Computed values

Calculations on TlCs3PoS (space group P-1) with optB86b-vdW yield a calculated band gap of 1.55 eV.
With HSE06, we obtain for SnP2Se6 (space group R3) a calculated band gap of 1.18 eV.
With r²SCAN, we obtain for Sn3Zr3Hf2 (space group P6_3/mcm) a calculated band gap of 0.00 eV.
Calculations on TlSbTe2 (space group P-1) (start: r²SCAN) with GW (G0W0 from r²SCAN) yield a calculated band gap of 0.83 eV.
With r²SCAN, we obtain for Ir3O7 (space group Immm) a calculated band gap of 0.00 eV.
Calculations on SbTeI (space group Pnma) with HSE06 yield a calculated band gap of 1.48 eV. Measurements on SbTeI (phase not stated) find an optical gap of 1.25 eV (along c, light polarised E parallel to c).
Calculations on Mn2BaO3 (space group Immm) with r²SCAN yield a calculated band gap of 1.43 eV.
With r²SCAN, we obtain for Fe3K2S4 (space group Ibam) a calculated band gap of 0.55 eV.
Calculations on B2 AuCs with DD-RSH-CAM with spin-orbit coupling yield a calculated band gap of 1.20 eV. As measured, it has an optical gap of 2.6 eV (optical absorption).
With r²SCAN+U+rVV10, we obtain for MnCsCl4 (space group P4/mbm) a calculated band gap of 1.09 eV.
With r²SCAN+rVV10, we obtain for USc3S4 (space group R-3m) a calculated band gap of 0.00 eV.
With r²SCAN+rVV10, we obtain for elpasolite LaNaCs2Cl6 (space group Fm-3m) a calculated band gap of 5.40 eV.
With HSE06, we obtain for PbAs2O6 (space group P-31m) a calculated band gap of 3.86 eV.
Calculations on Fe3OsN4 (space group I-42m) with r²SCAN yield a calculated band gap of 0.00 eV.
Calculations on BaSiH2 (space group P2_1/m) with HSE06 yield a calculated band gap of 0.10 eV.
Calculations on Be4LaRbP4 (space group P4/mmm) (NSP calculation) with r²SCAN yield a calculated band gap of 0.00 eV.
Calculations on LiBO2 (space group P41212) with evGW0 yield a calculated band gap of 11.53 eV. In experiments on LiBO2 (P21/c), the optical gap is 7.56 eV (vacuum-UV transmission cutoff).
With r²SCAN+U, we obtain for Ni2Sr2O5 (space group Amm2) a calculated band gap of 1.21 eV.
Calculations on CaOs2Si2 (space group I4/mmm) with r²SCAN yield a calculated band gap of 0.00 eV.
With HSE06, we obtain for BaSi2S5 (space group C2) a calculated band gap of 3.63 eV.
With GGA-PBE, we obtain for half-Heusler RuTaSb a calculated band gap of 0.65 eV.
With PBE0, we obtain for TlLuC2O6 (space group C2/c) a calculated band gap of 6.40 eV.
Calculations on CaO2 (space group Pnma) with HSE06 yield a calculated band gap of 5.10 eV.
Calculations on BaSbO2Cl (space group Cmcm) with r²SCAN yield a calculated band gap of 3.34 eV.
With DD-r²SCANH, we obtain for MgSiO3 (space group Cc) a calculated band gap of 8.95 eV. In experiments on MgSiO3 (enstatite, Pbca), the band gap is 8.8 eV (300 K, normal-incidence specular reflectance).
Calculations on NiUGe (space group Pnma) with GGA-PBEsol yield a calculated band gap of 0.00 eV.
With HSE06, we obtain for EuBaSi2O6 (space group P2_1) a calculated band gap of 2.60 eV.
With HSE06, we obtain for SrCs3F5 (space group Amm2) a calculated band gap of 7.10 eV.
Calculations on IrMo (space group P4/mmm) with r²SCAN yield a calculated band gap of 0.00 eV. In experiments on IrMo (Pmma), the band gap is 0 eV (a metal, no gap).
With HSE06, we obtain for TlAlCrF7 (space group Pc) a calculated band gap of 4.44 eV.
Calculations on BaBe2N2 (space group P4/mbm) with HSE06 yield a calculated band gap of 1.46 eV.
Calculations on PtAg2Br6 (space group R-3) with HSE06 yield a calculated band gap of 1.99 eV.